First-principles data

| formula | space group | system | method | remark | result | experiment |
|---|---|---|---|---|---|---|
| CoCuAl | I4mm | - | RPBE | doubtful | density of states within about 0.2 eV of the Fermi level 0.510 states/eV per atom | - |
| Ba3TaSn2O9 | P4/mmm, no. 123 | - | DFT (PBE) | - | volume 15 Å³/atom | - |
| W3MoS2Se6 | P3m1 | +2.4% uniaxial strain along [11-20] | GFN1-xTB (tight binding) | - | mean electron mass 0.63 m_e | - |
| Ba2ZrTiO6 | P4/mmm, no. 123 | - | LAK | doubtful: it includes the strain energy of another functional's geometry | energy of formation -3.5 eV/atom | - |
| MgHfTiO5 | Amm2 | - | SevenNet-0 (machine-learned potential) | - | lowest optical phonon at the zone centre (negative if imaginary) 72.91 cm⁻¹ | - |
| tetragonal Ruddlesden-Popper Sr3Hf2O7 | - | - | r2SCAN meta-GGA | - | density 6.891 g/cm³; mean distance to the nearest neighbour 2.187 Å; lattice constant a 4.108 Å; lattice constant c 20.90 Å; mean distance from the Hf site to its 6 nearest neighbours 2.061 Å | - |
| Ga2AlN3 | P3m1, no. 156 | +3% uniaxial strain along [11-20], other dimensions held | r2SCAN+D3(BJ) | - | theoretical band gap 2.6 eV | Ga2AlN3 (alloy, P63mc): band gap = 4.09 eV (film, photoluminescence peak) |
| CrNbCSi | R3m | -1.6% biaxial strain in the (0001) plane | r2SCAN meta-GGA | - | density of states within about 0.2 eV of the Fermi level 0.412 states/eV per atom; mean Fermi velocity 4.632 10⁵ m/s; spin polarisation near the Fermi level -10.29 %; largest spin moment on one atom 2.045 μB | - |
| AlBi2FeO6 | R3 | - | PET-OMat-S (machine-learned potential) | - | volume 12 Å³/atom | - |
| Ga4PAs2Sb | Pmm2 | - | r2SCAN meta-GGA | doubtful | hole mass (harmonic mean over directions) 0.126 m_e | - |
| Cu4S3Se | P3m1 | - | PET-OMAD-S (machine-learned potential) | - | elastic constant C44 14.92 GPa | - |
| BeCd2S2Se | P3m1, no. 156 | - | PET-OMat-S (machine-learned potential) | - | shear modulus (Hill average) 21.86 GPa; Young's modulus (Hill average) 58.13 GPa; elastic constant C11 82.48 GPa; elastic constant C12 39.11 GPa; elastic constant C13 38.71 GPa; elastic constant C33 119.8 GPa | - |
| PbGe7 | P3m1, no. 156 | +2.4% uniaxial strain along [1-100] | r2SCAN meta-GGA | - | density of states within about 0.2 eV of the Fermi level 0.115 states/eV per atom | - |
| BiAlO3 | I4/mcm, no. 140 | - | DFT-LDA | - | energy of formation -2.3 eV/atom | - |
| ordered Ge0.4Si0.6 | Cm, no. 8 | -3% biaxial strain in the (010) plane, other dimensions held | Tersoff (force field) | - | energy relative to the unstrained cell 27.55 meV/atom; mean in-plane stress, positive in tension -7.449 GPa | - |
| CoCu | Pmm2, no. 25 | +0.75% biaxial strain in the (001) plane | DFT (PBEsol) | - | density of states within about 0.2 eV of the Fermi level 1.090 states/eV per atom; spin polarisation near the Fermi level -68.40 %; largest spin moment on one atom 1.608 μB; energy relative to the unstrained cell 1.036 meV/atom; mean in-plane stress, positive in tension 2.552 GPa | - |
| Hf2ZrS6 | P-3m1, no. 164 | -0.75% uniaxial strain along [1-100] | r2SCAN+D3(BJ) | - | energy relative to the unstrained cell 0.567 meV/atom; uniaxial stress, positive in tension -1.075 GPa | - |
| Pb2Sn4S3Se3 | P2/m, no. 10 | - | DFT (PBEsol) | - | energy of formation -0.5 eV/atom | - |
| Sn3Si4Ge7 | R3m, no. 160 | +0.5% biaxial strain in the (0001) plane | DFT (PBE) | - | energy relative to the unstrained cell 0.439 meV/atom; mean in-plane stress, positive in tension 0.661 GPa | - |
| PbSnTe2 | R-3m | - | DFT (PBE) | without LO-TO splitting | top optical phonon 104 cm-1 | Pb0.5Sn0.5Te (alloy, cubic rocksalt, Fm-3m): highest zone-centre phonon = 29.04 cm⁻¹ (5 K, inelastic neutron scattering) |
| LaYTa2O8 | C2, no. 5 | - | HSE06@PBE | - | theoretical band gap 6.0 eV | - |
| W2MoGe3Si3 | Cm, no. 8 | -0.75% uniaxial strain along [001] | SevenNet-0 (machine-learned potential) | - | volume 15 Å³/atom | - |
| HfTi3N4 | C2/m | - | revTPSS | - | theoretical band gap 0.0 eV | - |
| TiMn2 Laves phase | - | +2% biaxial strain in the (0001) plane | DFT (PBEsol) | - | theoretical band gap 0.0 eV | - |
| ordered Mg0.6Cd0.4O | I4/mmm, no. 139 | +1.2% biaxial strain in the (100) plane | LAK | - | mean electron mass 0.27 m_e | - |
| Ca4CrRe2O12 | R-3m | - | PBE+U | - | largest spin moment on one atom 2.730 μB | - |
| Mg4ZnO5 | R-3m | +1.5% biaxial strain in the (10-10) plane | DFT (PBE) | - | volume 10 Å³/atom | - |
| ScPb2NbO6 | Pmm2, no. 25 | - | r2SCAN meta-GGA | - | volume 14 Å³/atom | - |
| SnPtS4 | - | sheet, +1% biaxial strain in its plane | HSE06@PBE | - | theoretical band gap 2.1 eV | - |
| ordered Hf0.5Ti0.5O2 | P4/mmm, no. 123 | - | DFT (PBEsol) | - | lattice constant a 3.472 Å; lattice constant c 4.910 Å; density 8.144 g/cm³; mean distance to the nearest neighbour 2.112 Å | Hf0.5Ti0.5O2 (Pbcn): density = 7.21 g/cm³ |
| Hf2Si3C5 | R3m, no. 160 | - | r2SCAN meta-GGA | - | hole mass (harmonic mean over directions) 0.493 m_e | - |
| Sn2ZrTiO6 | Pmm2 | - | HSE06 hybrid DFT | - | theoretical band gap 2.3 eV | - |